Simulation summary

r2SCAN+rVV10 run on Lu2Li3As3 (R-3m) finished: bulk modulus = 69 GPa
r2SCAN+rVV10 run on AuPbAgO2 (C2/c) finished: bulk modulus = 59 GPa
r2SCAN+rVV10 run on BaB2O4 (Pbcn) finished: bulk modulus = 68 GPa; vs measured: BaB2O4 (phase not stated): bulk modulus 60.6 GPa
r2SCAN+U run on FeAsO4 (P-42_1m) finished: bulk modulus = 217 GPa
PBE run on hexagonal Pt2Si finished: bulk modulus = 202 GPa
r2SCAN+rVV10 run on Tl2Au3CsAs2 (R-3m) finished: bulk modulus = 35 GPa
r²SCAN run on NbC (P-6m2) finished: bulk modulus = 277 GPa; vs measured: NbC (Fm-3m): bulk modulus 300 GPa (room-temperature experiment of Brown et al. 1966)
r2SCAN+rVV10 run on PtNa2C2 (P-3m1) finished: bulk modulus = 58 GPa
r²SCAN run on MoV5Ge2B (Amm2) finished: bulk modulus = 200 GPa
r²SCAN run on CrB-type IrTh finished: bulk modulus = 139 GPa
r²SCAN run on VNbC2 (I4_1/amd), non-spin-polarized finished: bulk modulus = 309 GPa
r²SCAN run on Sn2ZnY (P4/nmm) finished: bulk modulus = 67 GPa